Computed values

Formula; Symmetry; Case; Method; Remark; Result; experiment
tetragonal As4GeHg2Sn; I-4, #82; -; DFT-HSE06; -; enthalpy of formation -0.05 eV per atom; -
Cd3BAsO3; P63/mmc; -; DFT-PBEsol; -; mean atomic volume 14.8 Å^3/atom; -
tetragonal AlCaInSe4; I-4, #82; -; DFT-HSE06; -; calculated minimum direct band gap 3.336 eV; -
scheelite LaNbO4; -; under biaxial strain of -0.8% in the (001) plane; WC; -; calculated band gap 3.99 eV; LaNbO4 (C2/c): optical gap 4.35 eV (from a fit that allows for excitons, at an unstated temperature, by diffuse reflectance, on a powder)
monoclinic MoSi2Ti; C2/m, #12; -; DFT-PBEsol; -; wavenumber of the lowest-lying optical phonon at the Brillouin zone centre (negative if imaginary) -86.03 cm-1; -
orthorhombic CHf4N3; Pmmm, #47; -; HISS; -; mean atomic volume 11.7 Å^3/atom; -
trigonal S3Se7SnW4; P3m1, #156; -; vdW-DF-cx; -; electronic density of states near the Fermi level (within about 0.4 eV) 0.465 states/eV per atom; -
monoclinic Ag2CdGeS2Te2; C2, #5; -; DFT-PBEsol; -; Debye characteristic temperature from elastic data 184.3 K; -
GaAl3Sb4; Cm; -; DFT-PBEsol; -; mean atomic volume 29.1 Å^3/atom; -
orthorhombic Al3NbO7; Cmcm, #63; -; DFT-PBEsol; -; bulk modulus B0 97 GPa; -
tetragonal AlMoV4; P4/mmm, #123; at a pressure of 4 GPa; HISS; without LO-TO splitting; highest-frequency Γ mode without LO–TO splitting 366 cm-1; -
V2O5; P-1; at 3 GPa; DFT-HSE06; -; max. Γ phonon freq. (computed cell) 1109 cm-1; -
trigonal LiRhTe2; P-3m1, #164; -; DFT-PBEsol; -; wavenumber of the lowest-lying optical phonon at the Brillouin zone centre (negative if imaginary) 134.3 cm-1; -
Mg3Hf3NiPd5; Cmm2; at 4 GPa; DFT-PBEsol; without LO-TO splitting; highest-frequency Γ mode without LO–TO splitting 290 cm-1; -
tetragonal GeRu2SiY; I4mm, #107; under biaxial strain of +3% in the (001) plane, other dimensions fixed; DFT-HSE06; -; wavenumber of the lowest-lying optical phonon at the Brillouin zone centre (negative if imaginary) 113.6 cm-1; -
CsNaWCl6; P312; -; DFT-r2SCAN; without LO-TO splitting; highest-frequency Γ mode without LO–TO splitting 342 cm-1; -